W2CoB2 (Immm): calculated and measured properties

### Volume
| source | value | notes |
|---|---|---|
| r²SCAN | 10.16 Å³/atom | calculated |
| GGA-PBEsol | 10.1 Å³/atom | calculated |
| PET-OMat-S (machine-learned potential) | 10.33 Å³/atom | calculated |
| GGA-PBE | 10.34 Å³/atom | calculated |
| MACE-MPA-0 (machine-learned potential) | 10.41 Å³/atom | calculated |
| LDA | 9.896 Å³/atom | calculated |
| PET-OMAD-S (machine-learned potential) | 10.09 Å³/atom | calculated |
| PET-MAD-S 1.6 (machine-learned potential) | 10.19 Å³/atom | calculated |
| r²SCAN+rVV10 | 10.1 Å³/atom | calculated |
| expt. | 10.26 Å³/atom | diffraction |